DFT results

1. Mn2Cu3 (C2/m), +2% equibiaxial strain in (001): DFT (PBEsol) lattice constant a 8.691 angstrom, unit cell dimension b 2.661 angstrom, cell length c 6.271 angstrom, calculated density 8.233 g/cm3, average nearest-neighbor distance ⟨dNN⟩ 2.518 angstrom, minimum first-shell distance around Cu 2.505 angstrom
2. TiSiC2 (R3m): DFT (PBE) formation energy per atom -0.1 eV per atom
3. LaIr3GeSi (P-6m2): DFT (PBE) volume per atom 18 Å^3/atom
4. Ti2Zn (I4/mmm), lattice fixed to that of Hf2Zn: DFT (PBEsol) density of states within about 0.2 eV of the Fermi energy 1.014 states/eV per atom, mean carrier speed at the Fermi energy 2.563 10⁵ m/s
5. In2AlN2Sb (P3m1): DFT (PBEsol) calculated density 6.250 g/cm3, average nearest-neighbor distance ⟨dNN⟩ 2.142 angstrom, lattice constant a 3.259 angstrom, cell length c 11.74 angstrom, average of the 4 shortest interatomic distances from the N site 2.030 angstrom
6. CuAlF4 (Cmmm), P = 2 GPa: PBE+D3(BJ) lattice constant a 6.815 angstrom, unit cell dimension b 7.191 angstrom, cell length c 2.850 angstrom, calculated density 3.959 g/cm3, average nearest-neighbor distance ⟨dNN⟩ 1.869 angstrom, minimum first-shell distance around Cu 2.171 angstrom
7. Na2LiTlF6 (Fm-3m): DFT (PBE) calculated energy gap 3.3 eV
8. dicopper sulfide (Pn-3m): GW (G₀W₀@PBE) calculated energy gap 1.8 eV [lab value: Cu2S (chalcocite, orthorhombic): band gap 1.2 eV (direct)]
9. Ni (Fm-3m): LDA (VWN) density of states within about 0.2 eV of the Fermi energy 1.698 states/eV per atom, mean carrier speed at the Fermi energy 2.814 10⁵ m/s, spin polarization around the Fermi energy -78.83 %, highest spin moment of any atom 0.603 μB, isotropically averaged Drude plasma energy 7.184 eV, ρ × λ (directional average) 3.837 10⁻¹⁶ Ω m² [lab value: ordered moment 0.6 μB (for Ni, reduced to saturation at 0 K), plasma energy 4.88 eV (Drude fit by eye to infrared optical constants); Ni (Fm-3m): product of resistivity and mean free path 18.3 10⁻¹⁶ Ω m² (film, 295 K, by Fuchs' model, Fuchs-Sondheimer fit of resistivity against thickness)]
10. HfZrTiSe6 (P3m1): revPBE (remark: doubtful) density of states within about 0.2 eV of the Fermi energy 0.133 states/eV per atom
11. Al3B5Sb8 (P3m1): PBE+D3(BJ) density of states within about 0.4 eV of the Fermi energy 0.378 states/eV per atom
12. Na2La2Si3O10 (I4/mmm), -2.4% equibiaxial strain in (001): r2SCAN meta-GGA out-of-plane strain normal to (001) 2.108 %